First-principles data

## BiRuS [P21/c], at 600 K
r²SCAN results
κL along a: 7.8 W m-1 K-1
lattice thermal conductivity κl in the b direction: 7.0 W m-1 K-1
lattice thermal conductivity κl in the c direction: 7.6 W m-1 K-1

## Ba3CoO6Sc [R-3c, rhombohedral], T = 600 K
r²SCAN+U results
κL along a: 2.6 W m-1 K-1
lattice thermal conductivity κl in the b direction: 2.6 W m-1 K-1
lattice thermal conductivity κl in the c direction: 6.1 W m-1 K-1

## CeKS4Si [P21, monoclinic], T = 300 K
r²SCAN+rVV10 results
κL along a: 0.93 W m-1 K-1
lattice thermal conductivity κl in the b direction: 1.1 W m-1 K-1
lattice thermal conductivity κl in the c direction: 0.66 W m-1 K-1

## BiCo3MgO8 [R-3m, rhombohedral], T = 600 K
r²SCAN+U results
κL along a: 11 W m-1 K-1
lattice thermal conductivity κl in the b direction: 11 W m-1 K-1
lattice thermal conductivity κl in the c direction: 7.4 W m-1 K-1

## AlTe [C2/m], at 600 K
r²SCAN+rVV10 results
lattice thermal conductivity: 2.7 W m-1 K-1
isotopically pure κph: 2.7 W m-1 K-1
lattice thermal conductivity κL for 100 nm grains: 1.9 W m-1 K-1
lattice thermal diffusivity: 2.1 mm²/s
heat capacity at constant volume (Cv): 1.29 MJ/(m³ K)
heat-capacity-weighted anharmonic linewidth (% of frequency): 1.7

## GeNaS7Sm3 [P63, hexagonal], T = 300 K
r²SCAN results
κL along a: 1.9 W m-1 K-1
lattice thermal conductivity κl in the b direction: 1.9 W m-1 K-1
lattice thermal conductivity κl in the c direction: 2.5 W m-1 K-1

## alphaII-O5PV, T = 600 K
r²SCAN+rVV10 results
κL along a: 6.6 W m-1 K-1
lattice thermal conductivity κl in the b direction: 6.6 W m-1 K-1
lattice thermal conductivity κl in the c direction: 1.5 W m-1 K-1

## CdHgO2 [C2/m, monoclinic], T = 600 K
r²SCAN results
lattice thermal conductivity: 5.1 W m-1 K-1
isotopically pure κph: 5.1 W m-1 K-1
lattice thermal conductivity κL for 100 nm grains: 3.7 W m-1 K-1
lattice thermal diffusivity: 2.1 mm²/s
heat capacity at constant volume (Cv): 2.44 MJ/(m³ K)
heat-capacity-weighted anharmonic linewidth (% of frequency): 6.9

## FeH6Mg2 [Fm-3m, cubic], T = 300 K
r²SCAN results
lattice thermal conductivity: 7.5 W m-1 K-1
isotopically pure κph: 7.6 W m-1 K-1
lattice thermal conductivity κL for 100 nm grains: 6.2 W m-1 K-1
lattice thermal diffusivity: 2.8 mm²/s
heat capacity at constant volume (Cv): 2.71 MJ/(m³ K)
heat-capacity-weighted anharmonic linewidth (% of frequency): 6.8

## BaCaO9P2V [P21/c, monoclinic], T = 300 K
r²SCAN+U results
κL along a: 1.3 W m-1 K-1
lattice thermal conductivity κl in the b direction: 1.3 W m-1 K-1
lattice thermal conductivity κl in the c direction: 1.3 W m-1 K-1

## smithsonite (CO3Zn), T = 300 K
r²SCAN results
κL along a: 5.2 W m-1 K-1
lattice thermal conductivity κl in the b direction: 5.2 W m-1 K-1
lattice thermal conductivity κl in the c direction: 5.4 W m-1 K-1
measured: thermal conductivity = 3.31 W/(m K) (polycrystal, 99% dense, 308 K, measured on a machined disk), thermal conductivity = 3.47 W/(m K) (polycrystal, 308 K, Birch-type apparatus on machined disks)

## PtGeS [Pca21], at 300 K
r²SCAN results
κL along a: 23 W m-1 K-1
lattice thermal conductivity κl in the b direction: 19 W m-1 K-1
lattice thermal conductivity κl in the c direction: 25 W m-1 K-1

## SrLaON [Pmma], at 300 K
r²SCAN results
κL along a: 15 W m-1 K-1
lattice thermal conductivity κl in the b direction: 8.8 W m-1 K-1
lattice thermal conductivity κl in the c direction: 8.1 W m-1 K-1

## CaMg30VO32 [P4/mmm], at 300 K
r²SCAN+U results
κL along a: 30 W m-1 K-1
lattice thermal conductivity κl in the b direction: 30 W m-1 K-1
lattice thermal conductivity κl in the c direction: 30 W m-1 K-1

## TeZn, T = 300 K
r²SCAN+rVV10 results
lattice thermal conductivity: 21 W m-1 K-1
isotopically pure κph: 22 W m-1 K-1
lattice thermal conductivity κL for 100 nm grains: 6.9 W m-1 K-1
lattice thermal diffusivity: 15 mm²/s
heat capacity at constant volume (Cv): 1.42 MJ/(m³ K)
heat-capacity-weighted anharmonic linewidth (% of frequency): 1.1
measured: thermal conductivity = 0.18 W/(cm K) (300 K, lattice part)

## MgFeGeO4 [Imma], at 600 K
r²SCAN+U results
κL along a: 9.1 W m-1 K-1
lattice thermal conductivity κl in the b direction: 10 W m-1 K-1
lattice thermal conductivity κl in the c direction: 9.0 W m-1 K-1

## Ca7N6Sn [Ibam, orthorhombic], T = 300 K
r²SCAN results
lattice thermal conductivity: 2.8 W m-1 K-1
isotopically pure κph: 2.9 W m-1 K-1
lattice thermal conductivity κL for 100 nm grains: 2.3 W m-1 K-1
lattice thermal diffusivity: 1.4 mm²/s
heat capacity at constant volume (Cv): 2.06 MJ/(m³ K)
heat-capacity-weighted anharmonic linewidth (% of frequency): 3.2

## MnS14Si2Y6 [P3, trigonal], T = 600 K
r²SCAN results
lattice thermal conductivity: 1.1 W m-1 K-1
isotopically pure κph: 1.1 W m-1 K-1
lattice thermal conductivity κL for 100 nm grains: 0.96 W m-1 K-1
lattice thermal diffusivity: 0.58 mm²/s
heat capacity at constant volume (Cv): 1.93 MJ/(m³ K)
heat-capacity-weighted anharmonic linewidth (% of frequency): 4.5

## high-temperature GeS2, T = 300 K
r²SCAN+rVV10 results
κL along a: 1.6 W m-1 K-1
lattice thermal conductivity κl in the b direction: 1.6 W m-1 K-1
lattice thermal conductivity κl in the c direction: 0.52 W m-1 K-1

## Ag2InO4Sc [P-3m1, trigonal], T = 300 K
r²SCAN results
κL along a: 18 W m-1 K-1
lattice thermal conductivity κl in the b direction: 18 W m-1 K-1
lattice thermal conductivity κl in the c direction: 26 W m-1 K-1

## B3LaO6 [C2/c, monoclinic], T = 600 K
r²SCAN results
lattice thermal conductivity: 3.3 W m-1 K-1
isotopically pure κph: 3.4 W m-1 K-1
lattice thermal conductivity κL for 100 nm grains: 3.1 W m-1 K-1
lattice thermal diffusivity: 1.0 mm²/s
heat capacity at constant volume (Cv): 3.20 MJ/(m³ K)
heat-capacity-weighted anharmonic linewidth (% of frequency): 3.8

## AgAsGe2Se6 [C2/c, monoclinic], T = 300 K
r²SCAN+rVV10 results
lattice thermal conductivity: 0.45 W m-1 K-1
isotopically pure κph: 0.46 W m-1 K-1
lattice thermal conductivity κL for 100 nm grains: 0.42 W m-1 K-1
lattice thermal diffusivity: 0.29 mm²/s
heat capacity at constant volume (Cv): 1.57 MJ/(m³ K)
heat-capacity-weighted anharmonic linewidth (% of frequency): 5.9

## AlNiO4Zn [C2/c, monoclinic], T = 600 K
r²SCAN+U results
lattice thermal conductivity: 11 W m-1 K-1
isotopically pure κph: 11 W m-1 K-1
lattice thermal conductivity κL for 100 nm grains: 7.3 W m-1 K-1
lattice thermal diffusivity: 2.9 mm²/s
heat capacity at constant volume (Cv): 3.92 MJ/(m³ K)
heat-capacity-weighted anharmonic linewidth (% of frequency): 2.1

## AsRuSb [Pmn21, orthorhombic], T = 300 K
r²SCAN results
κL along a: 27 W m-1 K-1
lattice thermal conductivity κl in the b direction: 22 W m-1 K-1
lattice thermal conductivity κl in the c direction: 24 W m-1 K-1